{"formula": "SiO2", "sg": "I-43m", "xc": "r2SCAN meta-GGA", "B/G": 0.81, "longitudinal sound velocity [km s⁻¹]": 5.40, "shear wave velocity [km s⁻¹]": 3.69, "Debye-averaged speed of sound [km s⁻¹]": 4.02, "Debye temperature TD [K]": 450, "minimum lattice contribution to the thermal conductivity [W m-1 K-1]": 1.0, "experiment": "SiO2 (C2/c): mean speed of sound 5.042 km/s (measured elastic constants); SiO2 (P3121): transverse speed of sound 4.09 km/s (295 K, Voigt-Reuss-Hill average of measured elastic constants); SiO2 (amorphous): longitudinal speed of sound 5.93 km/s; SiO2 (quartz): Debye temperature 567 K (298 K, from elastic constants, from room-temperature elastic data)"}
{"formula": "SrTl₂", "sg": "P6₃/mmc", "xc": "r2SCAN meta-GGA", "remark": "metallic, and in good metals electrons carry most of the heat", "B/G": 1.61, "longitudinal sound velocity [km s⁻¹]": 2.66, "shear wave velocity [km s⁻¹]": 1.55, "Debye-averaged speed of sound [km s⁻¹]": 1.72, "Debye temperature TD [K]": 162, "minimum lattice contribution to the thermal conductivity [W m-1 K-1]": 0.32}
{"formula": "ZrCr₂", "sg": "Cmcm", "xc": "r2SCAN meta-GGA", "remark": "metallic, and in good metals electrons carry most of the heat", "B/G": 1.91, "longitudinal sound velocity [km s⁻¹]": 4.70, "shear wave velocity [km s⁻¹]": 2.61, "Debye-averaged speed of sound [km s⁻¹]": 2.91, "Debye temperature TD [K]": 339, "minimum lattice contribution to the thermal conductivity [W m-1 K-1]": 0.85}
{"formula": "CuCdVO₄", "sg": "Cmcm", "xc": "r2SCAN meta-GGA", "B/G": 3.24, "longitudinal sound velocity [km s⁻¹]": 5.43, "shear wave velocity [km s⁻¹]": 2.54, "Debye-averaged speed of sound [km s⁻¹]": 2.86, "Debye temperature TD [K]": 367, "minimum lattice contribution to the thermal conductivity [W m-1 K-1]": 1.1}
{"formula": "CaTiGeO₅", "sg": "C2/c", "xc": "r2SCAN meta-GGA", "B/G": 3.34, "longitudinal sound velocity [km s⁻¹]": 6.45, "shear wave velocity [km s⁻¹]": 2.99, "Debye-averaged speed of sound [km s⁻¹]": 3.36, "Debye temperature TD [K]": 436, "minimum lattice contribution to the thermal conductivity [W m-1 K-1]": 1.3}
{"formula": "SrCa₂Mg₂In₂", "sg": "R3̄m", "xc": "r2SCAN meta-GGA", "remark": "metallic, and in good metals electrons carry most of the heat", "B/G": 1.19, "longitudinal sound velocity [km s⁻¹]": 4.27, "shear wave velocity [km s⁻¹]": 2.69, "Debye-averaged speed of sound [km s⁻¹]": 2.96, "Debye temperature TD [K]": 280, "minimum lattice contribution to the thermal conductivity [W m-1 K-1]": 0.54}
{"formula": "Ba₃Mg₂In₉", "sg": "Immm", "xc": "r2SCAN meta-GGA", "remark": "metallic, and in good metals electrons carry most of the heat", "B/G": 1.81, "longitudinal sound velocity [km s⁻¹]": 3.31, "shear wave velocity [km s⁻¹]": 1.87, "Debye-averaged speed of sound [km s⁻¹]": 2.08, "Debye temperature TD [K]": 201, "minimum lattice contribution to the thermal conductivity [W m-1 K-1]": 0.41}
{"formula": "MgNi₆Sn", "sg": "P6̄m2", "xc": "r2SCAN meta-GGA", "remark": "metallic, and in good metals electrons carry most of the heat", "B/G": 2.51, "longitudinal sound velocity [km s⁻¹]": 5.43, "shear wave velocity [km s⁻¹]": 2.77, "Debye-averaged speed of sound [km s⁻¹]": 3.10, "Debye temperature TD [K]": 401, "minimum lattice contribution to the thermal conductivity [W m-1 K-1]": 1.1}